{"compound": "luzonite Ga3AlAs4", "space_group": "P-43m", "method": "DD-r2SCANH with spin-orbit coupling", "computed Eg [eV]": 1.64, "experiment": "Ga0.75Al0.25As (alloy, F-43m): band gap 1.81 eV (film, 300 K, direct, reflectivity)"}
{"compound": "calcite-type VBO₃", "method": "r2SCAN+U+rVV10", "largest atomic magnetic moment [μ_B]": 1.60, "magnetic polarization J [T]": 0.52, "energy change from FM to the most stable non-FM ordering [meV per magnetic atom]": 7, "experiment": "saturation moment per atom 0.362 μB (single crystal, static magnetisation)"}